First-principles data

Ti substituting for Zr in alpha-Zr (P63/mmc) (1 in 36) was studied in r2SCAN, where its average DOS within approximately ±0.4 eV of the Fermi level equals 1.050 states/eV per atom.
As measured, CuAl2 (I4/mcm) has a volume of 14.96 Å³/atom (diffraction). C16 CuAl2 was studied in EAM (force field), where its atomic volume equals 14.7 Å³/atom.
the cuprite-type Ag2O(111) surface (film 8.0 angstroms in thickness) was studied in vdW-DF-C09 (remark: doubtful: it includes the strain energy of another functional's geometry), where its γ_surf equals 0.79 J m⁻².
When undoped C (diamond, Fd-3m) is measured, the band gap is 5.48 eV (0 K). B substituting for C in C (I41/amd) (under -1% of biaxial strain in the (001) plane, 1 in 32) was studied in PBE, where its calculated largest gap near E_F equals 3.794 eV and its calculated energy separation between the highest filled and lowest empty states equals 0.000 eV.
Within PBEsol, the neutral Sb self-interstitial in ordered AlAs0.8Sb0.2 (I-4m2, No. 119) (30-atom supercell, referenced to the pure elements) is found to have a formation enthalpy of 3.58 eV.
Within r2SCAN, a neutral Sc-on-Hg antisite (site 1 of 2) in Hg6ScZr (P-6m2, No. 187) (cell size N_atoms = 24) is found to have an average DOS within approximately ±0.4 eV of the Fermi level of 0.566 states/eV per atom.
Within optB88-vdW, the L11 CuNi(10-10) surface (film 3.6 angstroms in thickness) is found to have an average DOS within approximately ±0.2 eV of the Fermi level of 1.440 states/eV per atom.
Within r2SCAN, ordered In0.2Al0.6Ga0.2Sb (Pm, No. 6) (remark: doubtful: it includes the strain energy of another functional's geometry) is found to have a mixing energy relative to InGa4Sb5 and InAl4Sb5 in the R3m structure of 1.200 meV per atom.
1T-TaSe2 (at a (0001) biaxial strain of -2.25%) was studied in r²SCAN+rVV10, where its average DOS within approximately ±0.4 eV of the Fermi level equals 0.426 states/eV per atom.
Within PBEsol, a (311) film of Al (about 11 Å thick, with In for the outermost Al) (remark: doubtful) is found to have a work function Φ of 4.01 eV.
A 2D form of Sn3S2Se4 (Cm, No. 8) (layer count 1) was studied in HSE06@PBE (remark: doubtful), where its VBM depth below vacuum equals 6.42 eV.
Within PBEsol, the MnCaSi(100) surface (P4/nmm, No. 129) (film 7.8 angstroms in thickness) is found to have an average DOS within approximately ±0.2 eV of the Fermi level of 0.592 states/eV per atom, a spin polarization ratio near the Fermi energy of 6.34 % and a largest local spin magnetic moment μ_spin of 2.424 μB.
Within PBEsol, a film with its surfaces parallel to the (10-10) planes of ZrN (~8 Å thick, outermost Zr replaced by Nb) is found to have an average DOS within approximately ±0.2 eV of the Fermi level of 0.412 states/eV per atom.
As measured, AgCl (Fm-3m) has an electronic permittivity of 3.9 and a refractive index of 2.071 (cubic, 293 K). Within PBE, B1 AgCl is found to have an ε_∞ (isotropic average) of 4.947, an orientationally averaged refractive index in the long-wavelength limit of 2.224 and an optical birefringence (extraordinary minus ordinary) of 0.000.
Within SCAN, B replacing Si (site 4 of 6) in GeSi11 (P1, No. 1) (substituted fraction x = 1/33) (remark: doubtful: it includes the strain energy of another functional's geometry) is found to have a substitution energy of 0.85 eV.
the AgSe(110) surface (F-43m, No. 216) (film 6.3 angstroms in thickness) was studied in PW91, where its work function Φ equals 5.77 eV.